Simulation summary

1. MgTaIr2 (P4/mmm): PBEsol bulk modulus 177 GPa
2. HgMg2Se6Zn3 (P3m1): PBEsol bulk modulus 55 GPa
3. InMg2PtSr (I4mm): PBEsol bulk modulus 50 GPa
4. Ni2PdZn3 (P4/mmm): MACE-MPA-0 (machine-learned potential) (remark: doubtful: the cell is unstable against strain in DFT) bulk modulus 136 GPa
5. CsIF (I4/mmm): PET-MAD-S 1.6 (machine-learned potential) bulk modulus 18 GPa
6. Ca2HgSi (Fm-3m): LDA bulk modulus 53 GPa
7. BeN4Pb2Zn (I-4): PET-MAD-S 1.6+D3(BJ) (machine-learned potential) bulk modulus 138 GPa
8. ordered In0.25Al0.75P0.75Sb0.25 (P3m1): SevenNet-0 (machine-learned potential) bulk modulus 65 GPa
9. Sn2Se3S (C2): PBEsol bulk modulus 13 GPa
10. AgBaCuSi (R3m): PBEsol bulk modulus 57 GPa
11. HfZrMo2Ge2 (I4mm): MACE-MPA-0 (machine-learned potential) bulk modulus 167 GPa
12. Cl4PdPtS4 (P-1): rev-vdW-DF2 bulk modulus 37 GPa
13. tantalum diboride (Pmmn): PBEsol bulk modulus 260 GPa; vs measured: TaB2 (AlB2-type hexagonal, P6/mmm): bulk modulus 336.3 GPa (powder, equation of state from high-pressure X-ray diffraction)
14. Ir2O8TiV (Immm): SevenNet-0 (machine-learned potential) bulk modulus 227 GPa
15. O6SiTi2 (C2): PBEsol bulk modulus 20 GPa
16. AuGe3Sr (I4mm): HSE06 bulk modulus 72 GPa